First-principles data

| crystal | space group | experiment | method | volume [Å^3/atom] |
|---|---|---|---|---|
| NaInSe2 | P-3m1 | NaInSe2 (R-3m): volume 23.79 Å³/atom (diffraction) | SOGGA11 | 25.2 |
| cubic ZnCuGe | F-43m, #216 | - | r2SCAN+SOC | 15.5 |